compound	space group	system	theory	remark	result	expt.
ordered Sn0.25Ge0.75Te	No. 47	pressure: 1 GPa	B3LYP	-	computed smallest direct gap 0.513 eV	-
CoPt2Ni8	No. 12	-	rMS-RPBEl	-	density of states within about 0.4 eV of the Fermi level 1.083 states/eV per atom; spin polarisation near the Fermi level -62.75 %; largest spin moment on one atom 1.968 μB	-
AuIn3P2Te2	No. 115	-	DFT-PBEsol	-	elastic constant C44 28.20 GPa; Poisson's ratio (Hill average) 0.341; longitudinal speed of sound in a polycrystal 3.725 km/s; transverse speed of sound in a polycrystal 1.830 km/s; elastic Debye temperature 199.7 K	-
V2CrFe9	No. 123	-	DFT-PBEsol	doubtful: it relaxed to a cell whose proportions differ from the given one's by over 8%	density of states within about 0.4 eV of the Fermi level 1.058 states/eV per atom; spin polarisation near the Fermi level -28.89 %; shear modulus (Hill average) 126.3 GPa; Young's modulus (Hill average) 323.3 GPa; elastic constant C11 347.8 GPa; elastic constant C12 203.0 GPa	-
K2MgCl2I2	I4/mmm	at 0.5 GPa	DFT-r2SCAN	-	volume 31.2 Å³ per atom	-
VCo3	No. 194	biaxial ε_∥ = +3%, (0001) plane	DFT-PBEsol	-	volume 10.9 Å³ per atom	unstrained VCo3 (P6/mmm): volume = 11.21 Å³/atom (diffraction)
cubic GeTe	Fm-3m	at 8 GPa	PET-OMat-S (machine-learned potential)	-	volume 23.8 Å³ per atom	GeTe (Fm-3m) at ambient pressure: volume = 26.81 Å³/atom (diffraction)
bcc elemental antimony	-	pressure: 4 GPa	MN15-L	-	computed band gap 0.00 eV	Sb (amorphous) at ambient pressure: band gap = 0.1 eV